First-principles data

Q: What does TPSS give for CsCl-type magnesia (at 4 gigapascals)?
A: The volume is 9.0 Å³/atom.
Experiment gives MgO (Fm-3m) at ambient pressure a volume of 9.34 Å³/atom (diffraction).

Q: What does GW (G0W0@HSE06) give for MgAl2GeO6 (space group P-3m1) (-1.6% biaxial strain in the (0001) plane)?
A: The theoretical band gap is 3.76 eV.

Q: What does GGA-PBEsol give for tetragonal stannic oxide (space group No. 122)?
A: The volume is 22.0 Å³/atom.
When SnO2 (P42/mnm) is measured, the volume is 11.92 Å³/atom (diffraction).

Task: estimate the HSE result for cubic MoPd<sub>3</sub> (space group No. 221).
Answer: theoretical band gap 0.00 eV